First-principles data

When ScTlSe2 in P6_3/mmc is calculated with r²SCAN, the crystal density is 6.48 g/cm^3, the energy above the convex hull of competing phases is -38 meV/atom and the cohesion energy is 4.25 eV atom⁻¹.

When Be3CoSc2 in R-3m is calculated with r²SCAN, the magnetic moment is 0.13 Bohr magnetons per atom.

When BiHf2N in P6_3/mmc is calculated with r²SCAN, the bulk modulus B_0 is 148 GPa.

We ran r2SCAN with the coupling to phonons on NiCo3Si8 in Pm-3m and found that its linear specific heat coefficient γ_el (r2SCAN, incl. any SOC correction) is 8.70 mJ/(mol K²).

We ran harmonic phonons (r2SCAN+U, with PBEsol+U's Born charges) on Ni3CuO4 in Cmmm and found that its minimum Γ-point optical phonon frequency using r2SCAN with a Hubbard U correction (imaginary modes negative) is 159 1/cm, its max. phonon frequency at q = 0 (r2SCAN+U, without NAC) is 541 1/cm, its lowest phonon frequency at cell-doubling wave vectors (r2SCAN+U, negative if imaginary) is 109 1/cm, its wavenumber of the largest imaginary mode at the r²SCAN+U level (written as negative, 0 if absent) is 0 1/cm, its highest r2SCAN+U phonon frequency is 562 1/cm and its centroid of the r2SCAN+U phonon DOS is 315 1/cm.

We ran r²SCAN on NbZr5N5H2 in P6_3mc and found that its E_form is -1.49 eV atom⁻¹.

When Nb4Sr5O15 in P321 is calculated with r²SCAN, the calculated band gap is 3.38 eV. As measured, Nb4Sr5O15 (P-3c1) has an optical gap of 4.04 eV (at an unstated temperature, from the onset of diffuse reflectance, on a powder).

When RhRu3Sb9Te3 in R3 is calculated with r²SCAN, the mean atomic volume is 25.4 Å^3/atom.

We ran HSE06 on SrTaNbO4 in Pmc21 and found that its mean atomic volume is 13.3 Å^3/atom.

When a (02-21) slab of Cd3Hg3RbGeAs3S12 in R3 is calculated with r²SCAN, the surface energy γ is 0.38 J m⁻².

We ran r²SCAN on Cr2ScNdB8 in Amm2 and found that its crystal density is 5.36 g/cm^3 and its electronic DOS g(E_F) is 0.056 per eV per atom.

We ran r2SCAN+rVV10 on CaSn4Te5 in I4/m (temperature: 300) and found that its highest principal lattice thermal conductivity (LTC) at 300 K from an r2SCAN phonon BTE calculation is 1.78 W m⁻¹ K⁻¹, its lattice contribution to the thermal conductivity at 300 K (directional average, single isotope per element, r2SCAN + BTE) is 1.39 W m⁻¹ K⁻¹, its r2SCAN BTE 4ph share of heat-carrying phonon scattering at T = 300 K is 27.8 %, its phonon mean free path at 50% cumulative lattice thermal conductivity at 300 K (BTE, r2SCAN) is 3.9 nm, its a-axis lattice thermal conductivity at 300 K (r2SCAN, phonon BTE) is 1.18 W m⁻¹ K⁻¹ and its b-axis κ_l at T = 300 K obtained by solving the BTE with the r²SCAN functional is 1.18 W m⁻¹ K⁻¹.

We ran r²SCAN on a (1 0 1) slab of Cu3TeS2 in Imm2 and found that its surface energy γ is 0.42 J m⁻².

When Sn3Ir3Ge4 in Im-3m is calculated with r²SCAN, the E_form is -0.23 eV atom⁻¹.

When AlLa2I2 in P-3m1 is calculated with r²SCAN, the mean atomic volume is 38.6 Å^3/atom.

When MgBeSe2 in I-42d is calculated with r2SCAN+rVV10, the crystal density is 3.76 g/cm^3, the energy above the convex hull of competing phases is 53 meV/atom and the cohesion energy is 3.93 eV atom⁻¹.